First-principles data

As measured, SbI3 (R-3) has a formation enthalpy of -100.4 kJ/mol (298 K).
Task: estimate the r²SCAN+rVV10 result for rhombohedral SbI3 (R-3) (remark: doubtful: it includes the strain energy of another functional's geometry).
Answer: formation energy -0.66 eV/atom

Task: estimate the PBE result for Mg4SnSiO8 (F-43m) (+3% biaxial strain in the (001) plane, other dimensions held).
Answer: static dielectric constant 12.4

Task: estimate the LDA result for NbSi (Cmmm).
Answer: volume 15.2 Å³/atom

Task: estimate the TPSS result for Au3Cd (Fm-3m) (remark: doubtful).
Answer: mean Fermi velocity 14.00 10⁵ m/s

Task: estimate the LDA result for NiW intermetallic (P4/mmm).
Answer: elastic constant C13 242.0 GPa, elastic constant C33 393.3 GPa and elastic constant C44 173.8 GPa

Task: estimate the PBE+D3(BJ) result for the hafnium zirconium sulfide HfZrS$_{4}$ (P$\bar{3}$m1).
Answer: volume 21.7 Å³/atom

Task: estimate the WC result for CaF2 (P42/mnm) (at 2.5 GPa) (remark: doubtful: it includes the strain energy of another functional's geometry).
Answer: enthalpy relative to the fluorite structure 97.50 meV/atom

Q: What does LDA give for Al4 S1 Se2 Te1 (P3m1) (on the lattice of Ga4TeSe2S)?
A: The calculated smallest direct gap is 1.294 eV.

Task: estimate the SCAN result for Hg1 Se1 Sn1 Te1 (Pmm2).
Answer: density of states within about 0.2 eV of the Fermi level 0.208 states/eV per atom and mean Fermi velocity 7.209 10⁵ m/s

Task: estimate the r²SCAN+rVV10 result for In2NiAg2Cu7 (Pmm2) (on the lattice of Pt2NiAg2Cu7).
Answer: density of states within about 0.4 eV of the Fermi level 0.346 states/eV per atom

Task: estimate the r²SCAN result for Ta$_{2}$WRu intermetallic (P4/mmm).
Answer: density of states within about 0.2 eV of the Fermi level 0.353 states/eV per atom

Task: estimate the PET-MAD-S 1.6 (machine-learned potential) result for WAl$_{5}$ intermetallic (P6$_{3}$22) (-0.8% uniaxial strain along [0001]).
Answer: energy relative to the unstrained cell 0.757 meV/atom and uniaxial stress, positive in tension -1.966 GPa